DFT results

- AcS2 (C2/m, monoclinic): DD-RSH-CAM with spin-orbit coupling calculated DD-RSH-CAM direct–fundamental gap difference Eg,dir − Eg 0.55 eV
- Zn2InAsN4 (I-42m, tetragonal): hybrid DFT (HSE06) calculated bandgap 2.16 eV
- Mn2O3 (Fdd2): r²SCAN+U magnetization M 1.60 μ_B/atom
- TiCu3P2 (P-3m1, trigonal): r²SCAN+rVV10 D_calc 6.37 g/cc, energy above the lowest-energy combination of other phases 200 meV atom⁻¹, cohesive energy per atom 4.37 eV/atom, total DOS at the Fermi energy 0.13 per eV per atom
- AuGaHfS4 (Imma): r²SCAN+rVV10 V/N 20.8 Å3/atom
- Ga2SiTe5 (C2/m, monoclinic): r²SCAN+rVV10 E_f -0.21 eV/atom
- La3GaO6 (Cmc21, orthorhombic), no spin: DFT (r2SCAN) E_f -3.34 eV/atom
- Si2O3I2 (P321): r²SCAN+rVV10 V/N 27.1 Å3/atom
- MnSi2B2O8 (P21/c, monoclinic): r²SCAN+U D_calc 3.28 g/cc, energy above the lowest-energy combination of other phases 29 meV atom⁻¹
- Pt2Se (P21/m, monoclinic): r²SCAN+rVV10 (remark: the magnetic order is undecided) magnetization M 0.05 μ_B/atom
- Sc2Si2N4Se (P21, monoclinic): r²SCAN+rVV10 V/N 12.8 Å3/atom
- VSe (P63/mmc): r²SCAN+rVV10 magnetization M 0.00 μ_B/atom
- Zn2S3 (P-6m2): r²SCAN+rVV10 D_calc 4.28 g/cc, energy above the lowest-energy combination of other phases 271 meV atom⁻¹, cohesive energy per atom 3.03 eV/atom
- BaLaGe3 (I-42d, tetragonal): DFT (r2SCAN) D_calc 5.65 g/cc, energy above the lowest-energy combination of other phases 44 meV atom⁻¹, cohesive energy per atom 4.25 eV/atom, total DOS at the Fermi energy 0.34 per eV per atom
- MgV4O5 (I4/m): r²SCAN+U V/N 9.9 Å3/atom
- V2CS2 (P-3m1, trigonal): DFT (r2SCAN) bulk modulus B 57 GPa
- Ti2Nb3Fe10Sn5 (Imm2): PBEsol+DMFT at 600 K with a fixed double counting minimum of the magnetic-ion character at the VBM and at the CBM (DMFT, 0 if gapless or if the gap is set by a wide band) 0.00 %
- Na3Fe5O12 (I41/acd): r²SCAN+U V/N 11.4 Å3/atom
- Cu3NbS4 (I-4): DFT (r2SCAN) V/N 20.1 Å3/atom [measured: Cu3NbS4 (P-43m): volume 20.80 Å³/atom (294 K, diffraction)]
- orthorhombic GeSe: r²SCAN+rVV10 D_calc 5.37 g/cc, cohesive energy per atom 3.60 eV/atom [measured: density 5.6 g/cm³, cohesive energy 642 kJ/mol (heats of formation)]
- SiI3 (R-3): diffusion Monte Carlo on cohesion (with LDA's fixed nodes, against r²SCAN) DMC correction to E_coh 0.08 eV/atom
- LiMg2VNi2 (I41/amd, tetragonal): DFT (r2SCAN) E_f -0.09 eV/atom
- Ga(CO3)F (P21/c, monoclinic): r²SCAN+rVV10 V/N 10.0 Å3/atom
- RbLu(SO4)2 (P2/c, monoclinic): DFT (r2SCAN) V/N 14.1 Å3/atom